| crystal | space group | system | theory | remark | net magnetization [μ_B/atom] | experiment |
|---|---|---|---|---|---|---|
| HfV2SSe5 | P3m1 | - | PBEsol | - | 0.23 | - |
| nickel germanate (Ni2GeO4) | No. 227 | biaxial ε∥ = +1%, (001) plane | r²SCAN+rVV10 | - | 0.57 | - |
| Bi2Mn2Sr | No. 164 | - | HISS | not the ground state | 2.00 | - |
| ScSbNi2O6 | No. 146 | biaxial ε∥ = -1.5%, (11-20) plane | EV93 | not the ground state | 0.40 | - |
| FeAsS4 | C2/m | - | HSE06 | not the ground state | 0.17 | - |
| L12 Pd3Fe | - | biaxial ε∥ = +3%, (110) plane | WC | - | 1.07 | unstrained Pd3Fe (Pm-3m): saturation moment per atom 1.09 μB (experimental moment per formula unit) |
| RbReCl6 | R-3 | on the lattice of CsReCl6 | rev-vdW-DF2 | - | 0.25 | - |
| Mg3Nd | Fm-3m | - | SOGGA | - | 0.91 | - |
| OsHBr6 | No. 12 | at 8 GPa | TASK | - | 0.00 | - |
| Al3Fe2Mn | No. 65 | - | LDA | - | 0.00 | - |
| full-Heusler Ru2VSi | - | at 10 GPa | r²SCAN-L | not the ground state | 0.25 | - |
| AlCoRu | No. 63 | biaxial ε∥ = +0.8%, (001) plane | PBEsol | - | 0.65 | - |